When lutetium arsenate (LuAsO₄) (P4/nbm, #125) is calculated with HSE06+BSE (remark: doubtful), the lowest direct exciton binding energy is 0.675 eV, the EX (lowest bright state) is 4.575 eV and the refractive index n at 589 nm with electron-hole interaction is 2.011.
We ran rVV10 on Ge₃S₅Te (P31m, #157) and found that its G_VRH is 16.34 GPa, its Young's modulus E in the Hill approximation is 42.96 GPa, its elastic tensor component C11 is 108.1 GPa, its elastic tensor component C12 is 42.60 GPa, its elastic tensor component C13 is 21.80 GPa and its elastic tensor component C33 is 32.30 GPa.
When Ca3GeO (Imma) is measured, the optical gap is 0.8 eV (from a Tauc plot for a direct gap, at room temperature, by diffuse reflectance, on a pressed powder). When cubic antiperovskite Ca₃GeO (Pm3̄m, #221) (uniaxial [001] strain of -0.75%) is calculated with SCAN0, the calculated band gap is 1.29 eV.
We ran HSEsol on CdPbSe2 (P4/mmm) and found that its calculated band gap is 0.00 eV.
When Pd₂AuIn₃ (P3̄m1, #164) is calculated with SevenNet-0 (machine-learned potential), the bulk modulus is 105 GPa.
We ran DFT (PBEsol) on NbMo₂Si₆ (C222, #21) (+2% equibiaxial strain in (001), other strain components zero) (remark: without LO-TO splitting) and found that its highest optical phonon frequency at Γ is 410 1/cm.
We ran PET-OMat-S (machine-learned potential) on sodium nickel oxide (NaNiO₂) (P2₁/c, #14) and found that its lowest zone-centre optic mode frequency (negative when imaginary) is 145.2 1/cm.
Measurements on unstrained BaTiO3 (P4mm) find a band gap of 3.1 eV (powder, diffuse reflectance). We ran B3PW91 on orthorhombic perovskite BTO (applied [100]–[001] shear of +2.25%) and found that its calculated band gap is 4.16 eV.
We ran PET-MAD-S 1.6 (machine-learned potential) on In₂AlGaN₃P (Cm, #8) and found that its lowest zone-centre optic mode frequency (negative when imaginary) is 77.53 1/cm.
When In₂Al₄N₅P (P3m1, #156) is calculated with HSE06 hybrid DFT, the density of states N(E) averaged over approximately EF ± 0.4 eV is 0.032 states/eV per atom, the G_VRH is 66.92 GPa, the Young's modulus E in the Hill approximation is 175.3 GPa, the elastic tensor component C11 is 243.3 GPa, the elastic tensor component C12 is 99.95 GPa and the elastic tensor component C13 is 101.0 GPa.
We ran DFT (PBEsol) on TaAg₃Zn₂ (P4/mmm, #123) and found that its room-temperature resistivity is 10.8 uOhm cm.
Experimentally, Sc2Se3 (Fddd) has a band gap of 2.13 eV. When Sc2Se3 (Pnma) is calculated with HSE06 hybrid DFT, the calculated band gap is 0.56 eV.
We ran r2SCAN meta-GGA on LuZnGa2 (P4/mmm) and found that its atomic volume is 17.6 Å³/atom.
We ran DFT (PBEsol) on TiRuIrSn (I4̄m2, #119) and found that its formation energy is -0.56 eV atom⁻¹.
We ran MACE-MPA-0 (machine-learned potential) on YCuGe (P6₃mc, #186) (using the YAuGe cell parameters) and found that its lowest zone-centre optic mode frequency (negative when imaginary) is 66.20 1/cm.
When Cd₃Hg₂SeTe₄ (R3m, #160) is calculated with DFT (PBEsol), the formation energy is -0.30 eV atom⁻¹.
We ran DFT (PBEsol) on BaPdH₂ (R3̄m, #166) (remark: without LO-TO splitting) and found that its highest optical phonon frequency at Γ is 1815 1/cm.
When PbCdSTe (P3m1) is calculated with r2SCAN meta-GGA, the me* is 0.42 m₀.
We ran PET-MAD-S 1.6 (machine-learned potential) on Ga₂Al₂P₃Sb (Amm2, #38) and found that its G_VRH is 39.65 GPa, its Young's modulus E in the Hill approximation is 99.84 GPa, its Hill-averaged Poisson ratio is 0.259, its HV (empirical estimate) is 5.987 GPa, its longitudinal sound velocity vl (polycrystalline) is 5.683 km s⁻¹ and its transverse sound velocity vt of the polycrystalline aggregate is 3.241 km s⁻¹.
As measured, unstrained CoAs2 (P21/c) has a band gap of 0.35 eV (thermal gap, approximate). We ran LC-ωPBE on cobalt diarsenide (CoAs₂) (P2₁/c, #14) (uniaxial [010] strain of +0.5%) and found that its calculated minimum direct band gap is 3.874 eV.
We ran BEEF-vdW on Mo₂AlRh (P4/mmm, #123) and found that its density of states N(E) averaged over approximately EF ± 0.2 eV is 0.633 states/eV per atom and its average Fermi velocity is 3.298 10⁵ m/s.
We ran r2SCAN meta-GGA on AgMg2GaS4 (I-42m) and found that its mean clamped-ion dielectric constant is 4.767, its directionally averaged long-wavelength refractive index is 2.183 and its birefringence (ne − no) is -0.063.
When TlAlS₂ (C2/c, #15) is calculated with r2SCAN meta-GGA, the atomic volume is 25.7 Å³/atom.
When Pd₂ZnAl (P4/mmm, #123) is calculated with r2SCAN meta-GGA, the calculated density is 9.011 g/cm^3, the mean nearest-neighbor separation is 2.621 Å, the unit cell dimension a is 3.024 Å, the c-axis lattice parameter is 6.152 Å and the mean distance d_avg of the 12 nearest atoms from the Zn site is 2.781 Å.
Experiment gives unstrained MgSe (zincblende, F-43m) a band gap of 4.0 eV. We ran HSE06 hybrid DFT on NaCl-type magnesium selenide (uniaxial [001] strain of -1.2%) and found that its calculated band gap is 2.59 eV.
We ran HSE06 hybrid DFT on GaGeP (P3m1, #156) (applied [0001]–[112̄0] shear of +1.5%) and found that its calculated band gap is 1.40 eV.
When TlCdPCl₆ (P312, #149) is calculated with DFT (PBEsol), the hole effective mass (harmonic mean over directions) is 1.129 m₀, the G_VRH is 6.40 GPa, the Young's modulus E in the Hill approximation is 17.37 GPa, the elastic tensor component C11 is 35.42 GPa and the elastic tensor component C12 is 23.02 GPa.
Experiment gives AlYO3 (Pnma) a refractive index of 1.95. Experiment gives AlYO3 (orthorhombic distorted perovskite (Pbnm), Pnma) an electronic permittivity of 3.7 (single crystal, along c, 300 K, spectroscopic ellipsometry). We ran DFT (PBEsol) on AlYO₃ (P2₁/m, #11) and found that its lowest zone-centre optic mode frequency (negative when imaginary) is -285.8 1/cm, its mean clamped-ion dielectric constant is 3.668 and its directionally averaged long-wavelength refractive index is 1.915.
When HgSnS₂ (R3̄m, #166) is calculated with DFT (PBEsol), the formation energy is -0.30 eV atom⁻¹.
We ran PBEsol+DMFT on BaHfRuAs₂ (I4̄m2, #119) (using the BaTaRuAs₂ cell parameters) and found that its largest long-lived d-shell local moment in the paramagnetic state is 0.204 Bohr magnetons, its highest instantaneous on-site magnetic moment of the d electrons is 1.512 Bohr magnetons and its mass enhancement m*/m is 1.164.
When HfAu2Zn (P4/mmm) is calculated with MACE-MPA-0 (machine-learned potential), the atomic volume is 17.8 Å³/atom.
We ran r2SCAN meta-GGA on Cd₆ZnS₂Se₅ (R3m, #160) and found that its formation energy is -0.78 eV atom⁻¹.